Simulation summary

Ag1 In2 Ni1 (space group C2/m, No. 12) by PET-OMat-S (machine-learned potential) -> G$_{VRH}$ 27.08 GPa, modulus of elasticity (Hill average) 72.62 GPa, Poisson's ratio (Voigt–Reuss–Hill average) 0.341, polycrystalline longitudinal elastic wave velocity v$_{l}$ 3.733 km/s, transverse sound velocity v$_{t}$ of the polycrystalline aggregate 1.833 km/s, θ$_{D}$ from the mean sound velocity 224.3 K
O5 Ta1 V1 (space group Pmc2$_{1}$, No. 26) by PET-MAD-S 1.6 (machine-learned potential) (remark: doubtful: it relaxed to a cell whose proportions differ from the given one's by over 8%) -> volume 16 Å3/atom; vs expt.: O5 Ta1 V1 (Pnma): volume 16.19 Å³/atom (diffraction)
O5 Sb1 Ta1 (space group Pmc2$_{1}$, No. 26) by DFT (PBEsol) -> transverse sound velocity v$_{t}$ of the polycrystalline aggregate 3.223 km/s, θ$_{D}$ from the mean sound velocity 448.9 K
B1 O4 V1 (space group Cmmm, No. 65) by PBE+U -> theoretical direct gap E$_{g}$,dir 0.342 eV